Calculated properties

Formula  Space group  System  experiment  Method  Remark  Mean atomic volume [A^3/atom]
tetragonal SrAg2P4  #139  -  -  DFT (PBEsol)  -  21
TaNb  Fd-3m  -  -  DFT (r2SCAN)  -  18
tetragonal Ga2AlP2Sb  #119  -  -  TM  -  23
KScHf2O6  Imm2  -  -  SevenNet-0 (machine-learned potential)  -  13
Mg2Zn2STe3  Pmm2  +1% uniaxial strain along [100]  -  PET-MAD-S 1.6 (machine-learned potential)  -  28
BaCa2P2  P-3m1  +3% uniaxial strain along [11-20]  -  MS-PBEl  -  32
cubic BaCd2  #227  -  -  DFT (r2SCAN)  -  30
tetragonal LaPdGe2Si  #107  (100) biaxial strain, ε = +2%  -  HISS  -  20
hexagonal TaMoRu3Pt3  #187  -  -  OFR2  -  15
monoclinic Co2AgAl2  #8  -  -  DFT (r2SCAN)  doubtful  14
AgAlS2  P-4m2  at 0.5 GPa  AgAlS2 (P3m1) at ambient pressure: volume 18.14 Å³/atom (diffraction)  hybrid DFT (HSE06)  -  21
tetragonal Hf8CuRuRh2  #139  -  -  DFT (r2SCAN)  -  19
cubic barium stannate  -  -  volume 13.87 Å³/atom (diffraction)  MS2  -  14
β-hafnium molybdate  -  (001) biaxial strain, ε = +1%  -  hybrid DFT (HSE06)  -  13
cubic BaSrCrTaO6  #216  -  -  Hartree-Fock  not the ground state  13
monoclinic CsLiTeBr4Cl2  #5  -  -  DFT (LDA)  -  33